Computed values

Formula	Symmetry	experiment	Method	Volume [Å³ per atom]
In2Ga2Al2SbAs5	C2, no. 5	-	DFT (PBEsol)	25.5
ScY2AlO6	P-6m2, no. 187	-	r2SCAN+D3(BJ)	12.6
anatase titanium dioxide	I4_1/amd, no. 141	volume 11.17 Å³/atom (diffraction)	rigid-ion Morse (force field)	11.4
ordered AlAs0.75P0.25	P-43m, no. 215	-	PET-OMAD-S+D3(BJ) (machine-learned potential)	21.6
silicon (Si)	-	volume 20.02 Å³/atom (diffraction)	DFT-LDA	19.8
β′-MgAg	-	volume 18.00 Å³/atom (diffraction)	DFT (PBEsol)	17.7
hexagonal close-packed aluminum	-	Al (Fm-3m): volume 16.60 Å³/atom (diffraction)	MACE-MPA-0 (machine-learned potential)	16.5
hexagonal-diamond germanium	-	Ge (Fd-3m): volume 22.63 Å³/atom (298 K, diffraction)	PET-OMAD-S (machine-learned potential)	22.8
Cd3Hg2STe4	Cm, no. 8	-	DFT (PBEsol)	32.3
zinc-blende SiGe	F-43m	-	DFT (PBE)	21.9
MgSc2Ga2	P4/mbm, no. 127	volume 20.07 Å³/atom (293 K, diffraction)	MACE-MPA-0 (machine-learned potential)	20.1
Cd2TeS	P-4m2	-	DFT (PBE)	31.0